cubic CeO₂ by revPBE+D3 → formation energy -3.38 eV per atom; vs observed: formation enthalpy = -1088.7 kJ/mol (298 K)
Cu₃Pt [Pm-3m, #221] by DFT-LDA → lattice constant a 3.629 Å; vs observed: a = 3.682 Å (ordered Cu3Au type)
β-MnS by OFR2 → formation energy -0.76 eV per atom; vs observed: formation enthalpy = -47.6 kcal/mol, or -1.03 eV/atom (β, sphalerite, 298 K)
CrSi [P2₁3, #198] by r2SCAN meta-GGA → lattice constant a 4.621 Å; vs observed: a = 4.62 Å (B20 (FeSi type))
CrOCl [Pmmn, #59] by vdW-DF3-opt2 → formation energy -1.75 eV per atom; vs observed: formation enthalpy = -139 kcal/mol
VCuRb₂S₄ [Fddd, #70] by RPBE → computed least direct gap 1.49 eV
MgCr2O4 [Cmcm] by vdW-DF2 → spin moment of Cr 2.32 μB; vs observed: MgCr2O4 (I41/amd): ordered moment = 1.94 μB (for Cr, neutron diffraction)
orthoferrite FeYO₃ by BEEF-vdW → spin moment of Fe 3.63 μB
rhombohedral FeBiO₃ [R3c, #161] by r²SCAN+rVV10, corrected for spin-orbit coupling → computed band gap 1.82 eV
C16 NiZr₂ by rVV10 → longitudinal speed of sound 4.57 km/s, transverse speed of sound 1.72 km/s, Debye temperature 214 K; vs observed: longitudinal speed of sound = 4.3 km/s (tetragonal CuAl2-type, 300 K, ultrasonic sound velocity), transverse speed of sound = 1.801 km/s (tetragonal CuAl2-type, 300 K, ultrasonic sound velocity), Debye temperature = 198 K (single crystal, from elastic constants, pulse-echo-overlap elastic constants at 4.2 K)
zircon (ZrSiO₄) by r²SCANh → formation energy -3.46 eV per atom; vs observed: formation enthalpy = -2033.4 kJ/mol, or -3.5125 eV/atom (zircon)
L21-AlTiNi₂ by HSEsol → spin moment of Ni 0.20 μB
PbVO₅SeF [Pbca, #61] by revPBE+D3 → lattice constant a 8.175 Å, lattice constant b 13.107 Å, lattice constant c 9.914 Å; vs observed: a = 8.147, b = 13.026, c = 9.812 Å (293 K, diffraction, on the paper's own axes)
Ni₃Si [Pm-3m, #221] by HSE06+D3 → formation energy -0.51 eV per atom; vs observed: formation enthalpy = -149.1 kJ/mol (298 K)
AlB2-type YB₂ by HSEsol → formation energy -0.65 eV per atom
half-Heusler ZrNiSn [F-43m], on the r2SCAN structure by B3LYP → computed band gap 1.07 eV; vs observed: band gap = 0.66 eV (half-Heusler, single crystal, ARPES)